Computed values

When Ge-site Ga (Ga_{Ge}) in chalcopyrite ZnGeAs₂ in I4̄2d (1 in 10) is calculated with r²SCAN, the calculated maximum bandgap in the neighbourhood of the Fermi energy is 0.647 eV and the calculated occupied-unoccupied gap is 0.000 eV. In the lab, undoped ZnGeAs2 (I-42d) shows a band gap of 1.15 eV.
When Te-site I (I_{Te}) (site 3 of 5) in Pb₄Sn₂STe₅ in P3m1 (1 in 20) is calculated with HSE06, the calculated maximum bandgap in the neighbourhood of the Fermi energy is 0.847 eV and the calculated occupied-unoccupied gap is 0.000 eV.
When Br-site Cl (Cl_{Br}) (next to 3 Mn) in a sheet of PbMn₂Br₆ (1 in 18) is calculated with HSE06, the calculated maximum bandgap in the neighbourhood of the Fermi energy is 4.386 eV, the calculated occupied-unoccupied gap is 4.386 eV, the net spin magnetic moment per cell is 30 μB and the largest local magnetic moment (spin contribution) is 4.581 μB.
We ran B3PW91 on Ge₂Si in P31m and found that its calculated maximum bandgap in the neighbourhood of the Fermi energy is 1.345 eV and its calculated occupied-unoccupied gap is 1.345 eV.
When In4S3Se3 in Pm is calculated with HSE06+D3(BJ), the calculated maximum bandgap in the neighbourhood of the Fermi energy is 1.352 eV and the calculated occupied-unoccupied gap is 1.352 eV.
When As-site S (S_{As}) in BaMgAsH in P3m1 (1 in 9) is calculated with HSE06, the calculated maximum bandgap in the neighbourhood of the Fermi energy is 2.372 eV and the calculated occupied-unoccupied gap is 0.000 eV.
We ran HSE06 on InGa₅Al₂N₈ in Cm and found that its calculated maximum bandgap in the neighbourhood of the Fermi energy is 3.071 eV and its calculated occupied-unoccupied gap is 3.071 eV.
We ran HSE06 on Cd-site Lu (Lu_{Cd}) in NaCl-type CdS (12.5% Lu) and found that its calculated maximum bandgap in the neighbourhood of the Fermi energy is 1.255 eV and its calculated occupied-unoccupied gap is 0.000 eV. When undoped CdS (P63mc) is measured, the band gap is 2.58 eV (at 1.3 K).
We ran HSE06 on Te-site Se (Se_{Te}) (site 4 of 5) in Cd₂Zn₃Te₅ in R3m (1 in 20) and found that its calculated maximum bandgap in the neighbourhood of the Fermi energy is 1.595 eV and its calculated occupied-unoccupied gap is 1.595 eV. As measured, Cd0.4Zn0.6Te (alloy, zincblende, F-43m) has an optical gap of 1.7 eV (film, direct, thermally evaporated, annealed at 400 C in Ar, UV-VIS-NIR spectroscopy).
We ran HSE06 on O-site H (H_{O}) in BaMnCO₃F₂ in P6₃/m (1 in 18) and found that its calculated maximum bandgap in the neighbourhood of the Fermi energy is 2.770 eV, its calculated occupied-unoccupied gap is 2.387 eV, its net spin magnetic moment per cell is 31 μB and its largest local magnetic moment (spin contribution) is 4.371 μB.
When O-site N (N_{O}) (site 2 of 3) in ZnTa₂O₆ in Imm2 (1 in 24) is calculated with DSH (remark: doubtful), the calculated maximum bandgap in the neighbourhood of the Fermi energy is 2.679 eV. In experiments on undoped ZnTa2O6 (Pbcn), the band gap is 4.36 eV.
When Pt-site Ag (Ag_{Pt}) (6-fold site) in RbPt₂S₃ in R3̄m (1 in 8) is calculated with MS1, the calculated maximum bandgap in the neighbourhood of the Fermi energy is 0.377 eV.
We ran rev-vdW-DF2 on a neutral Sb vacancy (6-fold site) in BiSbSTe2 in P1 (30-atom cell) and found that its calculated maximum bandgap in the neighbourhood of the Fermi energy is 0.532 eV and its calculated occupied-unoccupied gap is 0.000 eV.
We ran HSE06 on a neutral N vacancy (V_{N}) in CaMn₂NAs in Cmcm (30-atom cell) and found that its calculated maximum bandgap in the neighbourhood of the Fermi energy is 1.233 eV and its calculated occupied-unoccupied gap is 0.000 eV.
We ran GW (G₀W₀@r2SCAN) on Ba-site Bi (Bi_{Ba}) in scheelite-type BaWO₄ (1 in 4) and found that its calculated maximum bandgap in the neighbourhood of the Fermi energy is 3.376 eV and its calculated occupied-unoccupied gap is 1.889 eV.
We ran HSE06 on a neutral Pb-on-Sn antisite in Pb3Sn2SSe4 in I4/mmm (30-atom cell) (remark: doubtful: the cells may differ in a second way, such as a distortion that only some of them made, so their differences needn't come from the stated change) and found that its calculated maximum bandgap in the neighbourhood of the Fermi energy is 0.314 eV and its calculated occupied-unoccupied gap is 0.314 eV.
We ran DD-r2SCANH on a neutral native I interstitial (Iᵢ) in Ca₂AsI in R3̄m (28-atom cell) (remark: doubtful) and found that its calculated maximum bandgap in the neighbourhood of the Fermi energy is 1.649 eV.
When Ga₃AlAs₄ in P3m1 is calculated with LAK, the calculated maximum bandgap in the neighbourhood of the Fermi energy is 1.466 eV and the calculated occupied-unoccupied gap is 1.466 eV. In the lab, Ga0.75Al0.25As (alloy, F-43m) shows a band gap of 1.81 eV (film, 300 K, direct, reflectivity).
We ran rev-vdW-DF2 on S-site Se (Se_{S}) in AgCNS in Pnnm (12.5% Se) and found that its calculated maximum bandgap in the neighbourhood of the Fermi energy is 2.132 eV and its calculated occupied-unoccupied gap is 2.132 eV. As measured, AgCNS (C2/c) has a band gap of 3.4 eV (powder, nanostructure, diffuse reflectance).
We ran HSE06 on a neutral Zn vacancy (V_{Zn}) (site 1 of 8) in Zn₈SSe₇ in P3m1 (48-atom cell) (remark: doubtful: the moment doesn't fit the electron count, so bands are partly filled on this k-mesh) and found that its calculated maximum bandgap in the neighbourhood of the Fermi energy is 1.796 eV, its calculated occupied-unoccupied gap is 0.000 eV, its net spin magnetic moment per cell is 0.503 μB and its largest local magnetic moment (spin contribution) is 0.098 μB.
When Ge-site Mg (Mg_{Ge}) in GeBi₂Te₄ in R3̄m (1 in 4) is calculated with rev-vdW-DF2, the calculated maximum bandgap in the neighbourhood of the Fermi energy is 0.636 eV and the calculated occupied-unoccupied gap is 0.636 eV. When undoped GeBi2Te4 (R-3m) is measured, the band gap is 0.18 eV.
We ran DD-r2SCANH on MgCdZn₂O₄ in Cmmm and found that its calculated maximum bandgap in the neighbourhood of the Fermi energy is 3.483 eV and its calculated occupied-unoccupied gap is 3.483 eV.
When Br-site Se (Se_{Br}) in LiBr in P4₂/mnm (1 in 16) is calculated with HSE06, the calculated maximum bandgap in the neighbourhood of the Fermi energy is 3.320 eV, the calculated occupied-unoccupied gap is 1.978 eV, the net spin magnetic moment per cell is 1 μB and the largest local magnetic moment (spin contribution) is 0.522 μB. Experiment gives undoped LiBr (Fm-3m) a band gap of 7.6 eV.
We ran PBEsol on O-site S (S_{O}) (3-fold site) in SrSnO₃ in Imma (2.78% S) and found that its calculated maximum bandgap in the neighbourhood of the Fermi energy is 1.615 eV and its calculated occupied-unoccupied gap is 1.615 eV. Experimentally, undoped SrSnO3 (Pnma) has a band gap of 4.16 eV.